First-principles data

Formula  Space group  System  Functional  Remark  Formation energy per atom [eV atom⁻¹]  observed
CaZnOTe  P63mc  -  DFT (LDA)  doubtful: it includes the strain energy of another functional's geometry  -1.7  -
Ba2Mg3Ge  R-3m  -  SevenNet-0 (machine-learned potential)  -  -0.2  -
tetragonal Cu<sub>2</sub>Zr<sub>3</sub>  I4/mmm  -  DFT-r2SCAN  -  -0.1  -
HfGe2  Cmcm  -  DFT-HSE06  -  -0.5  -
monoclinic SnSi<sub>6</sub>C  Pm  -  DFT-PBEsol  -  0.2  -
orthorhombic Pb<sub>3</sub>Sn<sub>2</sub>Si<sub>3</sub>  Amm2  -  DFT (LDA)  -  0.3  -
SnSi4Ge5  R3m  -  r²SCAN+rVV10  doubtful: it includes the strain energy of another functional's geometry  0.1  -
trigonal Cd<sub>2</sub>Hg<sub>2</sub>S<sub>3</sub>Se  P3m1  -  DFT-PBEsol  -  -0.4  -
trigonal InAl<sub>5</sub>P<sub>4</sub>Bi<sub>2</sub>  P3m1  -  DFT-HSE06  doubtful: it includes the strain energy of another functional's geometry  -0.3  -
monoclinic Cd<sub>3</sub>ZnS<sub>2</sub>Se<sub>2</sub>  Cm  -  DFT-PBEsol  -  -0.6  -
CdHg3SSeTe2  Cm  -  DFT-PBEsol  -  -0.2  -
cubic CdLiSb  F-43m  -  DFT (LDA)  -  -0.4  -
hexagonal MgYB<sub>4</sub>  P6/mmm  periodic 1/1 multilayer  r²SCAN+SOC  -  -0.4  -
orthorhombic Ag<sub>3</sub>AsS<sub>4</sub>  Pmn2<sub>1</sub>  -  DFT-HSE06  -  -0.2  -
tetragonal Au<sub>2</sub>MoZr<sub>3</sub>  P4/mmm  -  DFT-HSE06  doubtful: it includes the strain energy of another functional's geometry  -0.4  -
cubic SnAlY<sub>6</sub>C<sub>2</sub>  Fm-3m  -  DFT-HSE06  -  -0.7  -
BaMnO2  Cmcm  -  DFT-r2SCAN  -  -2.3  -
trigonal Ti<sub>2</sub>HfS<sub>6</sub>  P-31m  -  HSE06+D3(BJ)  -  -1.7  -
Fe2P-type Pt<sub>2</sub>Ge  P-62m  -  DFT-PBEsol  -  -0.4  -
cubic Cu<sub>3</sub>AsSe<sub>4</sub>  P-43m  -  PET-OMat-S (machine-learned potential)  -  -0.1  Cu3AsSe4 (I-42m): formation enthalpy = -150 kJ/mol (at 298 K, by electromotive force measurements)
monoclinic Hg<sub>2</sub>Cd<sub>4</sub>Se<sub>2</sub>TeS<sub>3</sub>  C2  -  r²SCAN+D3(BJ)  -  -0.6  -
tetragonal Al<sub>7</sub>AgCa<sub>2</sub>  P4mm  -  SG4  -  -0.2  -
rhombohedral TaZr<sub>3</sub>C<sub>2</sub>N<sub>2</sub>  R-3m  -  DFT (LDA)  doubtful: it includes the strain energy of another functional's geometry  -1.5  -
KRb3H4  Cmmm  -  PET-OMat-S (machine-learned potential)  -  -0.2  -
trigonal Ag<sub>2</sub>ScYGe<sub>2</sub>  P3m1  -  SCAN  doubtful: it includes the strain energy of another functional's geometry  -0.7  -
monoclinic Zn<sub>2</sub>SrRbKSe<sub>4</sub>  Cm  -  optB88-vdW  doubtful: it includes the strain energy of another functional's geometry  -1.2  -
cubic Ag<sub>3</sub>TiTe<sub>4</sub>  P-43m  -  DFT-r2SCAN  -  -0.3  -
CsCl-type AlRh  -  -  TPSS  -  -1.1  formation enthalpy = -212.7 kJ/mol (powder, direct synthesis calorimetry)
CoGaSn  F-43m  -  DFT (LDA)  -  -0.2  -
BaSr2Mg6N6  P-31m  -  vdW-DF-cx  doubtful: it includes the strain energy of another functional's geometry  -1.0  -
cubic PtTl<sub>2</sub>F<sub>6</sub>  Fm-3m  -  PET-MAD-S 1.6 (machine-learned potential)  -  -1.9  -
Sn2HfSiO6  R3  -  LAK  doubtful: it includes the strain energy of another functional's geometry  -2.5  -